| Crystal | Space group | System | Theory | Remark | Result | measured |
|---|---|---|---|---|---|---|
| cubic perovskite RbCaH3 | - | - | r2SCAN | - | theoretical least direct gap 3.77 eV | - |
| Sc3Ir2In3 | P-62m | - | r2SCAN | - | theoretical band gap 0.00 eV | - |
| Pt6Cu5In | P2/m | - | r2SCAN | - | volume 14.1 Å³ per atom | - |
| BaC2O2N4·3H2O | P21/c | (100) facet | band alignment in G0W0 (on r²SCAN's bands) | about 0.7 eV more on a face of like energy | ionisation energy by G0W0 at the most stable face 8.14 eV; electron affinity by G0W0 at the most stable face 0.36 eV | - |
| BaIn2 | Imma | - | r²SCAN+rVV10 | - | volume 31.9 Å³ per atom | - |
| ScMn2Pt9 | P4/mmm | - | r2SCAN | the magnetic order is undecided | net magnetic moment 0.75 μB per atom | - |
| Sr7ZrSi6O21 | R-3 | - | PBEsol, at the ground state's structure | - | estimated depth of Ce³⁺'s 5d level below the conduction band 0.52 eV | - |
| InAlO3 | P63/mmc | - | r²SCAN+rVV10 | - | net magnetic moment 0.00 μB per atom | - |
| BeGeN2 | Pna21 | (100) facet | r2SCAN | - | surface energy 2.19 J/m² | - |
| luzonite-type InGa3As4 | - | In_i defect | the study of a defect in DD-RSH-CAM (with r²SCAN+rVV10's lattice and size correction) | - | defect's deepest level by DD-RSH-CAM, from the nearer band edge 0.44 eV | - |
| Mg2Al2Po5 | P-3m1 | - | HSE06 | - | theoretical band gap 0.24 eV | - |
| Ga8O5(BO4)(BO3)3 | Cm | - | HSE06 | - | theoretical least direct gap 4.80 eV; theoretical band gap with spin-orbit coupling 4.78 eV | Ga8O5(BO4)(BO3)3 (C2/m): band gap 4.46 eV (powder, hydrothermal synthesis), band gap 4.46 eV (powder, sol-gel synthesis) |
| SrZn2As2 | P-3m1 | - | r2SCAN | - | volume 22.4 Å³ per atom | - |
| Li6MgGa2 | R-3m | - | r²SCAN+rVV10 | - | bulk modulus 30 GPa | - |
| Ag2ZnSiTe2Se2 | C2 | - | r²SCAN+rVV10 | - | bulk modulus 53 GPa | - |
| ScTi2PN | Cmcm | - | r2SCAN | - | density 4.56 g/cm³; cohesive energy 5.79 eV/atom; states at Fermi level 0.419 per eV per atom | - |
| Ho8Cr7O28(NO4) | I222 | - | HSEsol | 4f levels left out | theoretical band gap 1.94 eV | - |
| Ti3NbAl2 | P-3m1 | (01-11) facet | r2SCAN | - | surface energy 2.25 J/m² | - |
| Ba24MnZr5O36 | P-3 | - | r2SCAN | - | bulk modulus 82 GPa | - |
| RbGa7 | R-3m | - | r2SCAN | - | shear modulus 22 GPa; Young's modulus 58 GPa | - |
| TaNb4C4 | I4/m | F_i defect | PBEsol | - | change of the cell's net moment with one F atom added 0.00 μB | - |
| Fe2O(BO3) warwickite | P21/c | - | r²SCAN+U | - | formation energy -1.99 eV per atom | - |
| CaBi2O4 | C2/m | - | HSE06 | - | theoretical band gap 3.96 eV | - |
| Hf3SiO8 | I-42m | - | a search for hops corrected in HSE06 (with a learned potential, which alone relaxed some or all structures) | - | migration barrier for interstitial Cu along the easiest path, by HSE06 0.992 eV | - |
| SrMg5Pt2 | Immm | - | r²SCAN+rVV10 | - | formation energy -0.58 eV per atom | - |
| BiCd2SbO6 | R3 | - | HSE06 | - | theoretical band gap 3.23 eV | - |
| Ti3SnO8 | P2 | - | r2SCAN | - | density 5.07 g/cm³; energy above competing phases 23 meV/atom; cohesive energy 6.28 eV/atom | - |
| Rb2CuF5 | Pnma | - | r2SCAN | - | shear modulus 22 GPa; Young's modulus 56 GPa | - |
| Lu2ZrO5 | Cmcm | - | HSEsol | - | volume 14.7 Å³ per atom | - |
| Cu16Fe8SnSi7Se32 | C2 | - | r2SCAN | - | bulk modulus 70 GPa | - |
| Ca2Mg2NiAs3 | P63/mmc | - | r2SCAN | - | bulk modulus 63 GPa | - |
| Fe2O(PO4) | C2/c | - | HSE06 | - | volume 11.2 Å³ per atom | volume 11.10 Å³/atom (diffraction) |